{"formula": "higher manganese silicide Mn₁₅Si₂₆", "xc": "vdW-DF2", "E_form [eV/atom]": -0.02}
{"formula": "2H-SZn", "experiment": "SZn (phase not stated): formation enthalpy = -205.6 kJ/mol, or -1.065 eV/atom (298 K)", "xc": "DFT-PBEsol", "E_form [eV/atom]": -0.82}
{"formula": "Cr₂HgS₄", "sg": "Fd3̄m", "xc": "r2SCANh", "E_form [eV/atom]": -0.92}
{"formula": "spinel CoCr₂O₄", "experiment": "formation enthalpy = -1430 kJ/mol (298 K, thermochemical tables)", "xc": "DFT-PBE", "E_form [eV/atom]": -1.65}
{"formula": "Hg₂O₄S", "sg": "P2/c", "experiment": "formation enthalpy = -743.1 kJ/mol (monoclinic, 298 K)", "xc": "MACE-MPA-0 (a learned potential that was trained on PBE), at its own relaxed structure and not DFT's", "E_form [eV/atom]": -0.89}
{"formula": "H₂O₄PRb", "sg": "I4̄2d", "experiment": "formation enthalpy = -1562.9 kJ/mol (298 K)", "xc": "RPBE", "E_form [eV/atom]": -1.69}
{"formula": "farringtonite Mg₃O₈P₂", "sg": "P2₁/c", "experiment": "formation enthalpy = -3780.7 kJ/mol (298 K)", "xc": "BEEF-vdW, with its ensemble's spread", "E_form [eV/atom]": -2.65}
{"formula": "chalcostibite CuSbS2", "sg": "Pnma", "experiment": "formation enthalpy = -126.9 kJ/mol, or -0.3288 eV/atom (powder, 298 K, EMF with a Cu+ solid electrolyte)", "xc": "DFT-PBEsol", "E_form [eV/atom]": -0.29}
{"formula": "B2 BrCs", "experiment": "formation enthalpy = -408.8 kJ/mol (CsCl type, 298 K)", "xc": "vdW-DF-cx", "E_form [eV/atom]": -1.87}
{"formula": "C15 HoRh₂", "xc": "DFT (LDA)", "E_form [eV/atom]": -0.77}
{"formula": "spinel CdIn₂S₄", "xc": "vdW-DF-cx", "E_form [eV/atom]": -0.65}
{"formula": "Ca3Cr2Si3O12", "sg": "Ia-3d", "experiment": "formation enthalpy = -6034.6 kJ/mol (uvarovite, 298 K)", "xc": "rev-vdW-DF2", "E_form [eV/atom]": -2.93}
{"formula": "hP12-B₂W", "xc": "B3LYP", "E_form [eV/atom]": -0.23}
{"formula": "Cl₄Te", "sg": "C2/c", "experiment": "formation enthalpy = -322.8 kJ/mol (298 K)", "xc": "PET-MAD (a learned potential that was trained on r2SCAN), at its own relaxed structure and not DFT's", "E_form [eV/atom]": -0.73}
{"formula": "HfRh", "sg": "Pm3̄m", "experiment": "formation enthalpy = -191.6 kJ/mol (experimental value quoted from Topor and Kleppa)", "xc": "vdW-DF2", "E_form [eV/atom]": -0.85}
{"formula": "BIn₂O₁₂P₃", "sg": "P6₃/m", "xc": "BLYP", "E_form [eV/atom]": -2.10}